According to AM05, GeSn2Te3 (P-3m1, trigonal) (remark: doubtful: the gap is so narrow that the bands may be crossed or inverted) has a computed lowest direct bandgap of 0.079 eV.
According to WC, Cd3SeTe2 (Imm2, orthorhombic) has a computed lowest direct bandgap of 0.539 eV.
At the DFT (r2SCAN) level, Al2Ru (Fddd, orthorhombic) (uniaxial strain ε = -2% along [100]) (remark: doubtful: the gap is so narrow that the bands may be crossed or inverted) shows a computed lowest direct bandgap of 1.352 eV.
At the GW (G₀W₀@PBE) level, KMgP (P4/nmm, tetragonal) shows a computed lowest direct bandgap of 2.773 eV.
According to r²SCAN0, Li2PdS2 (Immm, orthorhombic) has a computed lowest direct bandgap of 3.430 eV.
At the HSE06@PBE level, LiNbO3-type MgO3Si (uniaxial strain ε = -1.5% along [0001]) shows a computed lowest direct bandgap of 7.190 eV. Measurements on unstrained MgO3Si (enstatite, Pbca) find a band gap of 8.8 eV (300 K, normal-incidence specular reflectance).
At the DFT (r2SCAN) level, O6PbSrTi2 (P4/mmm, tetragonal) (uniaxial strain ε = -2% along [001]) shows a computed lowest direct bandgap of 2.352 eV.
At the HSE06@PBE level, Ba2ZnMoO6 (Fm-3m) (-2.25% biaxial strain in the (001) plane, other dimensions held) shows a computed lowest direct bandgap of 4.283 eV.
According to TPSS, AgO2Sb (C2/m, monoclinic) has a computed lowest direct bandgap of 1.856 eV.
According to GW (G₀W₀@PBE), ordered GeS0.25Se0.75 (Pm, monoclinic) (-2.4% biaxial strain parallel to (001)) has a computed lowest direct bandgap of 0.859 eV.
According to HSE03, CaO6SrTi2 (P4mm, tetragonal) has a computed lowest direct bandgap of 3.732 eV.
At the DFT (PBE) level, S5SeZn6 (P3m1, trigonal) (-3% biaxial strain parallel to (0001)) shows a computed lowest direct bandgap of 1.580 eV.
At the DFT (PBEsol) level, BiLiO3 (R-3, rhombohedral) (lattice parameters set to LiNbO3 values) shows a computed lowest direct bandgap of 1.589 eV. When unstrained BiLiO3 (Pccn) is measured, the optical gap is 1.8 eV (diffuse reflectance).
At the DFT (PBE) level, BeCd3O4 (Cm, monoclinic) shows a computed lowest direct bandgap of 0.254 eV.
According to DFT (PBEsol), wurtzite ZnSe (P63mc) (-0.8% uniaxial strain along [0001]) has a computed lowest direct bandgap of 1.113 eV. When unstrained ZnSe (wurtzite, P63mc) is measured, the band gap is 2.8 eV (300 K, direct).
According to GW (G₀W₀@PBE), AgBiF4 (R-3m) has a computed lowest direct bandgap of 4.765 eV.
According to DFT (LDA), Al3B5N8 (Pmm2, orthorhombic) (at p = 0.5 GPa) has a computed lowest direct bandgap of 3.610 eV.
According to DFT (r2SCAN), LiNaSb2Se4 (Pmm2, orthorhombic) has a computed lowest direct bandgap of 0.408 eV.
At the LDA (VWN) level, SSeW (P-3m1, trigonal) (+2.4% biaxial strain parallel to (0001)) shows a computed lowest direct bandgap of 1.409 eV. When SSeW (alloy, P63/mmc) is measured, the optical gap is 1.77 eV (1 layer, micro-photoluminescence peak).
According to HSE06@PBE, 2H-Te2W (P63/mmc, hexagonal) has a computed lowest direct bandgap of 1.533 eV.
According to DFT (PBEsol), GeSeSnTe (R3m, rhombohedral) has a computed lowest direct bandgap of 0.401 eV.
At the DFT (PBE) level, O6Sc2SrTi (R32, rhombohedral) shows a computed lowest direct bandgap of 2.376 eV.
According to DFT (PBE), O9Sr3Ti2Zr (P4/mmm, tetragonal) (-1.5% biaxial strain parallel to (001)) has a computed lowest direct bandgap of 2.034 eV.
According to SCAN, Al2In3N6Y (Cm, monoclinic) has a computed lowest direct bandgap of 1.267 eV.
At the HSE06@PBE level, Hf3SnO8 (Amm2) shows a computed lowest direct bandgap of 4.934 eV.
At the HSE06@PBE level, B-Ta2O5 (C2/c) (at 4 GPa) shows a computed lowest direct bandgap of 5.347 eV. Experiment gives Ta2O5 (Amm2) at ambient pressure a band gap of 4.0 eV (powder, diffuse reflectance).
At the DFT (PBE) level, C (Fd-3m) (+3.6% biaxial strain in the (001) plane) shows a computed lowest direct bandgap of 4.707 eV. In the lab, unstrained C (diamond, Fd-3m) shows a smallest direct gap of 7.3 eV.
At the vdW-DF2 level, HfO6Pb2Zr (Cm, monoclinic) shows a computed lowest direct bandgap of 2.834 eV.
According to GW (G₀W₀@PBEsol), SiGe (R-3m) has a computed lowest direct bandgap of 1.567 eV.
According to PBEsol+D3(BJ), AgAu6RbS4 (Cm, monoclinic) has a computed lowest direct bandgap of 0.951 eV.
At the PBEsol0 level, ordered AlAs0.5Sb0.5 (P3m1, trigonal) (lattice parameters set to Ga2AsSb values) shows a computed lowest direct bandgap of 1.826 eV.
According to DFT (PBE), TlScZr2O6 (Amm2) has a computed lowest direct bandgap of 3.530 eV.